Calculated properties

[SevenNet-0 (machine-learned potential)] ordered Mg0.25Cd0.25Zn0.5S (P3m1): elastic stiffness constant C44 = 19.64 GPa, ν_H = 0.333, speed of sound (longitudinal, polycrystalline) = 4.927 km/s, transverse acoustic velocity v_T in polycrystalline form = 2.466 km/s, θ_D from elastic constants = 292.2 K
[DFT (PBE)] GdAuIn intermetallic (P-62m), +1.5% shear strain between [11-20] and [0001]: net spin moment = 2.38 μB/atom
[DFT (PBE)] titanium dioxide (P3221): calculated bandgap energy = 3.33 eV [experiment: TiO2 (anatase, I41/amd): band gap = 3.2 eV]
[DFT (PBE)] AuIn4 intermetallic (C2/m): DOS within ~0.2 eV of E_F = 0.393 states/eV per atom
[PET-OMat-S (machine-learned potential)] nickel tantalum nitride NiTaN2 (P-6m2): cell volume per atom = 10.3 Å³ per atom
[optB86b-vdW] tantalum molybdenum sulfide TaMoS4, sheet: DOS within ~0.2 eV of E_F = 0.452 states/eV per atom
[r2SCAN meta-GGA] Sc2Nb2AuAg (P1), Cm order: DOS within ~0.4 eV of E_F = 0.721 states/eV per atom
[DFT (PBE)] MnCo3Ge2 (Pnma): unit-cell edge length a = 6.605 Å, length of lattice vector b = 2.897 Å, unit-cell parameter c = 15.53 Å
[MACE-MPA-0+D3(BJ) (machine-learned potential)] lanthanum lutetium tantalum oxide LaLuTa2O8 (C2): formation energy = -3.47 eV atom⁻¹
[DFT-LDA] L10 NiCu (remark: without LO-TO splitting): highest phonon wavenumber at q = 0 (without LO–TO splitting) = 300 1/cm
[r2SCAN meta-GGA] platinum phosphide Pt2P (Fm-3m): lowest optical phonon frequency at Γ (imaginary shown as negative) = 116.1 1/cm
[r2SCAN meta-GGA] barium zirconium tin oxide Ba4Zr3SnO12 (P4/mmm), +1% biaxial strain in the (001) plane: cell volume per atom = 14.9 Å³ per atom
[CHGNet 0.3.0 (machine-learned potential)] δ-tungsten mononitride, -1% biaxial strain in the (11-20) plane: lowest optical phonon frequency at Γ (imaginary shown as negative) = 226.3 1/cm
[DFT (PBEsol)] ordered InP0.25As0.25Sb0.5 (P3m1), -1.5% biaxial strain in the (0001) plane: cell volume per atom = 29.7 Å³ per atom
[DFT (PBE)] strontium pyrotantalate (Fd-3m): cell volume per atom = 14.1 Å³ per atom [experiment: Sr2Ta2O7 (Cmc21): volume = 13.84 Å³/atom (diffraction)]
[DFT (PBEsol)] manganese sulfide (Fm-3m) (remark: not the ground state; without LO-TO splitting): highest phonon wavenumber at q = 0 (without LO–TO splitting) = 261 1/cm [experiment: highest zone-centre phonon = 185 cm⁻¹ (rock salt, infrared reflectance)]
[DFT-LDA] GeSi2 (I-4m2) (remark: without LO-TO splitting): highest phonon wavenumber at q = 0 (without LO–TO splitting) = 488 1/cm
[DFT-LDA] Ge2Pb3C3Sn2 (R3m): formation energy = 0.96 eV atom⁻¹
[DFT (PBEsol)] MnFe2Co2Ni7 intermetallic (Amm2), -2.4% biaxial strain in the (001) plane: DOS within ~0.4 eV of E_F = 0.931 states/eV per atom, spin polarisation of the electronic states near the Fermi level = -21.74 %, largest local magnetic moment (spin contribution) = 2.907 μ_B, energy difference ΔE with respect to the unstrained lattice = 19.01 meV atom⁻¹, average in-plane stress (σ_xx + σ_yy)/2 (tensile > 0) = -12.19 GPa
[GFN1-xTB (tight binding)] ordered In0.5Al0.5P0.5As0.5 (P3m1), +0.5% biaxial strain in the (0001) plane (remark: without LO-TO splitting): highest phonon wavenumber at q = 0 (without LO–TO splitting) = 407 1/cm
[DFT (PBE)] strontium vanadium niobium oxide Sr2VNbO6 (P4/mmm), -2.25% biaxial strain in the (001) plane, other dimensions held: DOS within ~0.2 eV of E_F = 0.307 states/eV per atom, spin polarisation of the electronic states near the Fermi level = 44.00 %, largest local magnetic moment (spin contribution) = 1.073 μ_B, energy difference ΔE with respect to the unstrained lattice = 16.00 meV atom⁻¹, average in-plane stress (σ_xx + σ_yy)/2 (tensile > 0) = -9.248 GPa
[DFT (PBEsol)] InAlSb2 (P3m1), on the lattice of InGaSb2 (remark: without LO-TO splitting): highest phonon wavenumber at q = 0 (without LO–TO splitting) = 307 1/cm
[GFN1-xTB (tight binding)] ordered W0.5Mo0.5S1.5Se0.5 (P3m1), +2% biaxial strain in the (0001) plane: cell volume per atom = 18.3 Å³ per atom
[MACE-MPA-0 (machine-learned potential)] Zr3VO8 (Pm-3m), at 4 GPa: cell volume per atom = 10.8 Å³ per atom